crystal  space group  expt.  theory  computed band gap [eV]
triclinic Bi$_{3}$SbO$_{7}$  P$\bar{1}$, No. 2  band gap = 2.71 eV (powder, UV-vis diffuse reflectance)  HSE06  3.53
trigonal magnesium thioaluminate (MgAl$_{2}$S$_{4}$)  P$\bar{3}$m1, No. 164  MgAl2S4 (Pnma): band gap = 4.33 eV (single crystal, 13 K, optical absorption)  r2SCAN+rVV10  2.46
tetragonal ordered Mg$_{0.25}$Zn$_{0.75}$Te  I$\bar{4}$2m, No. 121  Mg0.25Zn0.75Te (alloy, F-43m): band gap = 2.4 eV (UV-vis-NIR transmittance)  HSE06  2.45
orthorhombic Sc$_{4}$PSe$_{3}$  Cmmm, No. 65  -  r2SCAN  0.00
monoclinic SnV$_{4}$O$_{12}$  P2/c, No. 13  -  HSE06  4.05
monoclinic Zr$_{2}$TiSnO$_{8}$  P2, No. 3  -  HSE06  4.62
Mg2ZnBN3  P63/mmc  -  HSE06  2.08
ZrIn  P4/mmm  -  r2SCAN  0.00